tetragonal Cs₂InCl₅ (No. 123) (-1% uniaxial strain along [100]) was studied in r2SCAN meta-GGA, where its average volume per atom equals 36 Å3/atom.
Within vdW-DF2, monoclinic W₂ReS₄Se₂ (No. 8) (at 4 GPa) is found to have an average volume per atom of 20 Å3/atom.
Within vdW-DF3-opt2, AsSeBr (P3m1) is found to have an average volume per atom of 26 Å3/atom.
HfTa3Zr4 (Cmmm) was studied in DFT (PBEsol), where its average volume per atom equals 20 Å3/atom.
Within r2SCAN+D3(BJ), triclinic C₅H₄N₂O₃Se₂ (No. 2) (at 3 GPa) is found to have an average volume per atom of 10 Å3/atom.
Within r2SCAN meta-GGA, AuSnSb (P-43m) is found to have an average volume per atom of 26 Å3/atom.
orthorhombic Zr₂Zn₃Al₃ (No. 47) (+0.75% biaxial strain in the (100) plane) was studied in DFT (PBEsol), where its average volume per atom equals 17 Å3/atom.
Within DFT (PBEsol), orthorhombic TiTaNi₂Al₄ (No. 25) is found to have an average volume per atom of 14 Å3/atom.
downeyite (selenium dioxide) (-3.6% uniaxial strain along [100]) was studied in rev-vdW-DF2, where its average volume per atom equals 15 Å3/atom. Experimentally, unstrained SeO2 (P42/mbc) has a volume of 14.75 Å³/atom (286 K, diffraction).
rhombohedral lanthanum ferrite (+1% uniaxial strain along [11-20]) was studied in SevenNet-0 (machine-learned potential), where its average volume per atom equals 13 Å3/atom. In experiments on unstrained LaFeO3 (Pnma), the volume is 12.14 Å³/atom (275 K, diffraction).
trigonal Ga₄AlBAs₆ (No. 156) (-1% biaxial strain in the (11-20) plane) was studied in HSE06 hybrid DFT, where its average volume per atom equals 21 Å3/atom.
trigonal In₃Ga₂BSb₆ (No. 156) (-2% biaxial strain in the (11-20) plane) was studied in rMS-RPBEl, where its average volume per atom equals 30 Å3/atom.
W4C3 (R-3m) was studied in MACE-MPA-0 (machine-learned potential), where its average volume per atom equals 11 Å3/atom.
Within DFT (PBEsol), monoclinic ZnSiPAs (No. 9) is found to have an average volume per atom of 20 Å3/atom.
Within EAM (force field), rhombohedral Ni₂Cu₅ (No. 166) is found to have an average volume per atom of 12 Å3/atom.
tetragonal PtNi₈ (No. 139) (no spin) was studied in N12, where its average volume per atom equals 11 Å3/atom.
orthorhombic Rh₂NiCuAl₄ (No. 38) was studied in r2SCAN+rVV10, where its average volume per atom equals 13 Å3/atom.
Within PET-OMAD-S (machine-learned potential), monoclinic Au₃BiTe₄ (No. 12) is found to have an average volume per atom of 26 Å3/atom.
rock-salt yttrium monoselenide (No. 225) was studied in r2SCAN meta-GGA, where its average volume per atom equals 24 Å3/atom. In the lab, YSe (Fm-3m) shows a volume of 23.76 Å³/atom (diffraction).
cubic TaFe₄Hg (No. 216) was studied in HISS, where its average volume per atom equals 15 Å3/atom.
Within HSE06+D3, trigonal AlAsSiS (No. 156) (-1% biaxial strain in the (0001) plane) is found to have an average volume per atom of 23 Å3/atom.
Within PET-MAD-S 1.6 (machine-learned potential), ZrTi6Sn4 (R-3m) is found to have an average volume per atom of 19 Å3/atom.
Cd2CoHgTe4 (Pmm2) was studied in r2SCAN meta-GGA, where its average volume per atom equals 33 Å3/atom.
rhombohedral Sr₂HfPbO₆ (No. 146) was studied in DFT-LDA, where its average volume per atom equals 14 Å3/atom.
B2 PdIn was studied in rSCAN, where its average volume per atom equals 17 Å3/atom.
ZrTa4Mo (Amm2) was studied in r2SCAN meta-GGA, where its average volume per atom equals 18 Å3/atom.
Within r2SCAN meta-GGA, Cr3Sn (Pm-3n) is found to have an average volume per atom of 13 Å3/atom.
tetragonal MgY₂GaO (No. 123) was studied in MACE-MPA-0 (machine-learned potential), where its average volume per atom equals 19 Å3/atom.
Within DFT-LDA, orthorhombic Si₂GeSn (No. 25) (+3% biaxial strain in the (001) plane) is found to have an average volume per atom of 24 Å3/atom.
Within MACE-MPA-0 (machine-learned potential), monoclinic Zr₂Pt₂S₇Se (No. 8) (at 4 GPa) is found to have an average volume per atom of 20 Å3/atom.
Within HISS, Gd4BiSbN4 (P4/mmm) is found to have an average volume per atom of 22 Å3/atom.
Within PET-MAD-S 1.6 (machine-learned potential), tetragonal CaZrN₂ (No. 141) is found to have an average volume per atom of 13 Å3/atom.